Computed values

Calculations on FeRbSe$_{2}$ (I$\bar{4}$m2) with HSE06 (remark: not the ground state; doubtful: it relaxed to a cell whose proportions differ from the given one's by over 8%) yield a lowest optical-branch frequency at the BZ center (negative for an imaginary mode) of 66.13 1/cm.
Calculations on AlNi$_{2}$Sr (R$\bar{3}$m) with PET-OMat-S (machine-learned potential) yield an average volume per atom of 19.9 Å³ per atom.
With SG4, we obtain for NZr$_{3}$ (R$\bar{3}$c) an average volume per atom of 17.7 Å³ per atom.
With r2SCAN, we obtain for AlB2-type MgB2 (P6/mmm) an average volume per atom of 9.5 Å³ per atom. When it is measured, the volume is 9.68 Å³/atom (diffraction).
Calculations on BaBi$_{2}$S$_{5}$Sr (Cm) with AM05 yield a reciprocal of the direction-averaged inverse hole effective mass of 0.322 m_0 and an energy of mixing ΔE$_{mix}$ (reference states: Ba$_{2}$Bi$_{2}$S$_{5}$ and Sr$_{2}$Bi$_{2}$S$_{5}$, both in space group C2/m) of 2.884 meV atom⁻¹.
With PET-OMat-S (machine-learned potential), we obtain for MgCdAg2Sc2Te6 (P1) a bulk modulus B$_{0}$ of 36 GPa.
With PET-OMat-S (machine-learned potential), we obtain for AgPd$_{5}$Se (P4/mmm) a bulk modulus B$_{0}$ of 130 GPa.
With PET-OMat-S (machine-learned potential), we obtain for MoN$_{2}$Ti (Amm2) a ΔH$_{f}$ of -1.12 eV atom⁻¹.
With MACE-MPA-0 (machine-learned potential), we obtain for AlIr$_{2}$SiSr$_{2}$ (P4mm) (under biaxial strain of -3% in the (001) plane) a strain energy E$_{s}$ of 18.76 meV atom⁻¹ and a mean biaxial stress (tension positive) of -4.054 GPa.
Calculations on ordered In$_{0.5}$Ga$_{0.5}$Al$_{2}$N$_{2}$P (Cm) with HSE06 yield a density of states within about 0.4 eV of the Fermi energy of 0.039 states/eV per atom, a Hill-averaged shear modulus G$_{H}$ of 68.61 GPa, a modulus of elasticity (Hill average) of 176.3 GPa, a maximum zone-centre phonon frequency ω$_{max}$ of the modelled cell of 731.6 1/cm, an energy of mixing ΔE$_{mix}$ (reference states: InAl$_{2}$N$_{2}$P and GaAl$_{2}$N$_{2}$P, both in space group P3m1) of -1.189 meV atom⁻¹ and a Poisson's ratio (Hill) of 0.285.
Calculations on ordered PtSi$_{0.5}$Ge$_{1.5}$ (Pm) with r2SCAN yield a ΔH$_{f}$ of -0.35 eV atom⁻¹.
With r2SCAN, we obtain for ordered Ge$_{0.3}$Si$_{0.7}$ (Imm2) (uniaxially strained by +1% along [010], zero transverse strain) a lowest optical-branch frequency at the BZ center (negative for an imaginary mode) of 85.05 1/cm.
Calculations on GaOPSe$_{2}$Te (P1) with PBEsol yield a bulk modulus B$_{0}$ of 21 GPa.
Calculations on Zr3C2 (P-3m1) (-0.75% biaxial strain in the (11-20) plane) with PBEsol yield a density of states within about 0.2 eV of the Fermi energy of 0.475 states/eV per atom, a strain energy E$_{s}$ of 1.647 meV atom⁻¹ and a mean biaxial stress (tension positive) of -2.371 GPa.
With PBEsol+DMFT, we obtain for H$_{6}$PdPt (R$\bar{3}$) (under biaxial strain of -0.8% in the (10$\bar{1}$0) plane) a calculated band gap of 0.00 eV.
With HSE06, we obtain for CuMg$_{3}$S$_{3}$Se (Cm) a density of states within about 0.2 eV of the Fermi energy of 0.324 states/eV per atom.